Computed values

RuCo3 (space group #166) by PBEsol+DMFT => largest long-lived d-shell local moment in the paramagnetic state 0.892 Bohr magnetons, largest instantaneous d-shell magnetic moment 1.668 Bohr magnetons, m*/m_band 2.156
ZnO (zinc oxide) (space group #160), +3% [0001] uniaxial strain by LAK => computed bandgap energy 1.36 eV [observed: unstrained ZnO (P63mc): band gap 3.3 eV (298 K)]
YNi3Cu2 (space group #191), +0.75% (0001) biaxial strain by HSE06 => lowest optical phonon frequency at Γ (imaginary shown as negative) 44.62 1/cm
ZnGeO3 (zinc metagermanate) (space group #38) by HSEsol => computed min. direct gap 3.196 eV
AsSeCl (space group #156) by MS0 (remark: doubtful: it includes the strain energy of another functional's geometry) => formation enthalpy -0.36 eV atom⁻¹
HfIrAl (space group #216) by LDA => volume 18.7 A^3/atom
NaMgSb (space group #216) by BEEF-vdW => volume 28.8 A^3/atom [observed: NaMgSb (P4/nmm): volume 27.57 Å³/atom (diffraction)]
Ba3Be3As2PH3 (space group #146) by LDA => volume 17.1 A^3/atom
CV2 (space group P-3m1), +2.4% uniaxial strain along [11-20], other dimensions held by r2SCAN (remark: without LO-TO splitting) => highest optical phonon frequency at Γ 684 1/cm
CdZn4S2Te3 (space group R3m) by r2SCAN => computed bandgap energy 0.89 eV
Ta5Cu (space group C2/m) by HSE06 (remark: without LO-TO splitting) => highest optical phonon frequency at Γ 180 1/cm
TiMoGe2Si2 (space group C2) by HSE06 => computed bandgap energy 0.00 eV
Rb2NaScCl6 (space group #225) by r2SCAN => computed min. direct gap 4.420 eV
Ta2ZrCN2 (space group #156) by TPSS (remark: doubtful: it includes the strain energy of another functional's geometry) => formation enthalpy -1.09 eV atom⁻¹
Cs2AgRhH6 (space group #164) by GW (G₀W₀@HSE06) => computed bandgap energy 4.84 eV
CdHgZn2Te4 (space group #82) by LDA => elastic constant C13 41.87 GPa, elastic constant C33 66.01 GPa, elastic constant C44 27.38 GPa, Poisson's ratio νH in the Hill approximation 0.324, longitudinal sound velocity vl (polycrystalline) 3.436 km s⁻¹, transverse elastic wave velocity in the polycrystal 1.753 km s⁻¹
TiHfTaGe6 (space group #3), external pressure of 1.5 GPa by PBEsol => volume 16.0 A^3/atom
KMgAgTe2 (space group I-4m2) by r2SCAN => highest Γ-point phonon frequency of the simulation cell 253.7 1/cm
Sc2InO (space group R-3m) by TM => D(E) averaged from about 0.2 eV below to about 0.2 eV above EF 0.319 states/eV per atom, average electron speed at the Fermi level 5.047 10⁵ m/s
SrAgSi3 (space group #107), +1.2% (110) biaxial strain by r2SCAN-L => D(E) averaged from about 0.2 eV below to about 0.2 eV above EF 0.238 states/eV per atom, strain energy per atom 1.602 meV per atom, average in-plane stress (tensile positive) 1.228 GPa
BaAu3In (space group #107) by LDA => D(E) averaged from about 0.2 eV below to about 0.2 eV above EF 0.401 states/eV per atom
Pt2Cu5Ni (space group #139), ε_biax = +2% in the (100) plane, all other strains zero by PBEsol => average in-plane stress (tensile positive) 8.282 GPa
L12 HfIr3 by LDA => D(E) averaged from about 0.4 eV below to about 0.4 eV above EF 0.688 states/eV per atom
GeTe (germanium telluride) (space group #63) by rev-vdW-DF2 => volume 31.0 A^3/atom [observed: GeTe (Fm-3m): volume 27.27 Å³/atom (diffraction)]